DFT results

TiZrO4 [R-3m], at 5 GPa | r2SCAN meta-GGA | volume 10.0 Å3/atom
zinc-blende Si$_{0.5}$Ge$_{0.5}$ | GFN1-xTB (tight binding) | volume 23.1 Å3/atom
Fe$_{2}$CoNi [Cm] | DFT (PBE) | volume 11.3 Å3/atom
Au4CoIn2Sn [Pmm2] | DFT (PBE) | volume 20.3 Å3/atom
GdTlW$_{2}$O$_{8}$ [C2/c] | PBE+U | volume 14.3 Å3/atom
ScRuGe [P-62m] | DFT (PBEsol) | volume 15.8 Å3/atom
hexagonal Rb$_{3}$Sb, -4.5% uniaxial strain along [1-100] | revPBE+D3 | volume 50.6 Å3/atom
InScAl$_{2}$N$_{4}$ [P$\bar{4}$2m] | SevenNet-0 (machine-learned potential) | volume 12.9 Å3/atom
MgSc$_{2}$S$_{4}$ thiospinel | DFT (PBEsol) | volume 21.1 Å3/atom [lab value: volume = 21.43 Å³/atom (diffraction)]
KCaWNbO6 [F-43m, No. 216] | r2SCAN meta-GGA | volume 12.5 Å3/atom
Ca$_{3}$ZrCAs$_{2}$ [P$\bar{6}$m2] | DFT (PBEsol) | volume 23.7 Å3/atom
ordered ZnS$_{0.5}$Se$_{0.5}$ [P3m1], at 1.5 GPa | DFT (PBEsol) | volume 20.4 Å3/atom